Within DFT (PBEsol), Al3 As1 In1 P3 [Amm2] (under 2 GPa) is found to have a volume of 22 Å³ per atom.

Within DFT (PBEsol), Ti2Ge5C7 [R3m] is found to have a volume of 12 Å³ per atom.

Within GFN1-xTB (tight binding), Al3 As2 Ga2 P3 [Imm2] (under 3 GPa) is found to have a volume of 21 Å³ per atom.

Hf4 N1 [Pm-3m] (uniaxially strained by -1.5% along [001]) was studied in PET-OMat-S (machine-learned potential), where its volume equals 18 Å³ per atom.

Cl6 Li1 Rb1 Sn1 [P312] (biaxially strained by +1.6% in the (0001) plane) was studied in r2SCAN meta-GGA, where its volume equals 31 Å³ per atom.

Within DFT (PBEsol), Hg1 Pb4 S3 Se2 [I4mm] is found to have a volume of 26 Å³ per atom.

Ga3 P2 Sb1 [Cm] was studied in HSE06 hybrid DFT, where its volume equals 23 Å³ per atom.

HfRuAl2 [F-43m] was studied in DFT (PBEsol), where its volume equals 15 Å³ per atom.

As1 Ba1 [C2/m] was studied in DFT (PBEsol), where its volume equals 32 Å³ per atom.

Within MACE-MPA-0 (machine-learned potential), YHf2TaO8 [I-4m2] is found to have a volume of 14 Å³ per atom.

half-Heusler YNiBi [F-43m] was studied in DFT (PBEsol), where its volume equals 22 Å³ per atom.

SrRhGa [P4/nmm] was studied in AM05, where its volume equals 23 Å³ per atom.

Within DFT (PBEsol), Cr1 Ni10 V1 [C2/m] is found to have a volume of 11 Å³ per atom.

Ir1 O4 Ru1 [Cmmm] was studied in CHGNet 0.3.0 (machine-learned potential), where its volume equals 11 Å³ per atom.

PbSi3 [P3m1] was studied in DFT (PBEsol), where its volume equals 24 Å³ per atom.

Within r2SCAN meta-GGA, NaCl-type MgSe (biaxially strained by -2% in the (001) plane) is found to have a volume of 20 Å³ per atom.

Within DFT (PBEsol), Ba1 Hf1 O8 Sb2 [C2/m] is found to have a volume of 17 Å³ per atom.

ilmenite-type NiTiO<sub>3</sub> (uniaxially strained by -0.5% along [0001]) was studied in B3LYP (remark: not the ground state), where its volume equals 10 Å³ per atom. Measurements on unstrained NiTiO3 (R-3) find a volume of 10.11 Å³/atom (diffraction).

Within vdW-DF2, KBeSb [P-6m2] is found to have a volume of 29 Å³ per atom.

ZrNbSi2As2 [P4mm] was studied in HSE06 hybrid DFT, where its volume equals 17 Å³ per atom.

AuCu2PSe4 [I-42m] was studied in r2SCAN+SOC, where its volume equals 22 Å³ per atom.

Within HSE03, RhNi2Al3 [P-3m1] is found to have a volume of 12 Å³ per atom.

Within EAM (force field), Mo1 Pt5 [P2/m] is found to have a volume of 15 Å³ per atom.

As2 Ga3 In1 Sb2 [Pm] was studied in r2SCAN meta-GGA, where its volume equals 27 Å³ per atom.